Computed values

We ran DFT-r2SCAN on the Ba-Co-Sn compound BaCo2Sn2 (space group I4/mmm) and found that its magnetic moment is 0.26 Bohr magnetons per atom.
We ran DFT-r2SCAN on scandium indium tin selenide (Sc3In3SnSe8) (space group R-3m) (1 GPa) and found that its electronic density of states near the Fermi level (within about 0.4 eV) is 0.173 states/eV per atom.
We ran DFT-r2SCAN on Cs2CaMn2Te4 (space group C2/m) (+2.4% biaxial strain in the (010) plane) (remark: doubtful) and found that its harmonic mean of the directional hole effective masses is 0.613 m₀.
We ran SevenNet-0 (machine-learned potential) on neodymium manganese oxide (Nd2MnO4) (space group I4/mmm) and found that its volume is 14.5 Å^3/atom.
When AuAg2Sn4 (space group C2/m) (+3% biaxial strain in the (001) plane) is calculated with DFT-PBEsol, the volume is 23.4 Å^3/atom.
We ran DFT-PBEsol on SnPbSeTe (space group Pmm2) (under biaxial strain of +2.4% in the (001) plane, other dimensions fixed) and found that its E_strain is 10.97 meV per atom and its avg. in-plane stress (+ = tension) is 2.379 GPa.
We ran MACE-MPA-0 (machine-learned potential) on Hf2ZrVO8 (space group Pmm2) and found that its incompressibility is 113 GPa.
When CsHSe (space group P2_1/m) is calculated with SCAN, the harmonic mean of the directional hole effective masses is 1.058 m₀.
We ran DFT-PBEsol on the V-Co compound VCo3 (space group I4/mmm) and found that its magnetic moment is 0.48 Bohr magnetons per atom.
When AgNaBeSiSe4 (space group C2) is calculated with DFT-PBEsol, the computed E_g is 0.87 eV.
When InGa3AsSb3 (space group P3m1) (on the lattice of InGa3PSb3) is calculated with DFT-HSE06, the computed E_g is 0.00 eV.
When C18H8N4O2 (space group C2/m) (uniaxial ε_[100] = +2%, ε_⊥ = 0) is calculated with HSE06+D3(BJ), the computed E_g^dir is 2.869 eV.
We ran DFT-PBEsol on Bi2GaMgPd8Mn4 (space group C2/m) and found that its mass density is 10.31 g/cm^3, its avg. NN distance r_NN is 2.629 angstrom, its lattice parameter a is 15.16 angstrom, its b lattice parameter is 4.400 angstrom, its c-axis lattice parameter is 7.731 angstrom and its conventional unit cell angle β is 98.62 deg.
We ran MS0 on the Ru-Pt-Ag compound Ru3Pt2Ag (space group Cm) (remark: doubtful: it includes the strain energy of another functional's geometry) and found that its formation energy per atom is 0.17 eV/atom.
When CrSeBr (chromium selenide bromide) (space group C2/m) (120° spin spiral) is calculated with HSE12, the computed E_g is 2.29 eV.
We ran DFT-PBEsol on FeAl (space group Pm-3m) (+1.5% shear strain between [001] and [110]) and found that its magnetic moment is 0.34 Bohr magnetons per atom.
When AlGa6N2As5 (space group Cm) (-2.4% [010] uniaxial strain) is calculated with DFT-HSE06, the lattice parameter a is 12.45 angstrom, the b lattice parameter is 3.708 angstrom, the c-axis lattice parameter is 11.37 angstrom, the mass density is 5.393 g/cm^3, the avg. NN distance r_NN is 2.215 angstrom and the minimum first-shell coordination distance d_min of Ga is 2.014 angstrom.
When barium cadmium sulfide (Ba2CdS3) (space group Pnma) is calculated with DFT-HSE06, the mass density is 4.688 g/cm^3, the avg. NN distance r_NN is 2.742 angstrom, the lattice parameter a is 12.18 angstrom, the b lattice parameter is 4.342 angstrom, the c-axis lattice parameter is 12.94 angstrom and the mean Cd-site bond distance (CN = 4) is 2.538 angstrom. As measured, it has a = 8.915, b = 4.336, c = 17.244 Å (on the paper's own axes).
We ran BLYP+D3(BJ) on cubic SrSnO3 (space group Pm-3m) (-1.5% biaxial strain in the (111) plane) and found that its E_strain is 5.483 meV per atom and its avg. in-plane stress (+ = tension) is -4.220 GPa.
When the Sn-Co-Ni compound Sn3CoNi12 (space group P4/mmm) is calculated with SevenNet-0 (machine-learned potential), the elastic modulus C44 is 70.45 GPa, the Poisson's ratio ν_H in the Hill approximation is 0.369, the longitudinal sound speed in the polycrystalline material is 5.226 km s⁻¹, the aggregate shear-wave velocity V_S is 2.384 km s⁻¹ and the Debye temperature Θ_D from the average sound velocity is 345.5 K.
We ran DFT-PBEsol on AgCuS (copper silver sulfide) (space group Pnma) and found that its lattice parameter a is 7.898 angstrom, its b lattice parameter is 3.951 angstrom, its c-axis lattice parameter is 6.534 angstrom, its mass density is 6.628 g/cm^3 and its avg. NN distance r_NN is 2.307 angstrom. Experimentally, AgCuS (stromeyerite, Cmcm) has a density of 6.26 g/cm³ (calculated from X-ray cell).
When the Nb-Pt compound NbPt (space group Pnma) is calculated with PET-OMat-S (machine-learned potential) (remark: without LO-TO splitting), the top zone-centre optical mode is 220 cm⁻¹.
We ran vdW-DF-C09 on La2OS2 (space group P4/nmm) and found that its volume is 23.3 Å^3/atom.
When Ga5Al3Se5S3 (space group P3m1) (at 3 GPa) is calculated with HSE12, the computed E_g is 1.63 eV.